DFT results

* CuAgCl₂ (R-3m, #166): PET-MAD-S 1.6 (machine-learned potential) average volume per atom 19 Å3/atom
* ScBiRu2O6 (P4/mmm): PET-OMat-S (machine-learned potential) average volume per atom 12 Å3/atom
* L12 FePd₃, (001) in-plane biaxial strain of -2.4%: PET-OMat-S (machine-learned potential) average volume per atom 14 Å3/atom
* PtIr₇ (Cmmm, #65), (010) in-plane biaxial strain of +1.2%: GFN1-xTB (tight binding) average volume per atom 16 Å3/atom
* AlIn₂N₃ (P-3m1, #164), at a pressure of 2 GPa: MACE-MPA-0 (machine-learned potential) average volume per atom 11 Å3/atom
* ThPb (Pm-3m): BLYP average volume per atom 33 Å3/atom; vs experiment: ThPb (I41/amd): volume = 29.15 Å³/atom (diffraction)
* WZrO₄F₂ (Pmmm, #47): RPBE average volume per atom 16 Å3/atom
* ordered Ga₀.₅Al₀.₅P (R3m, #160): PET-MAD-S 1.6 (machine-learned potential) average volume per atom 20 Å3/atom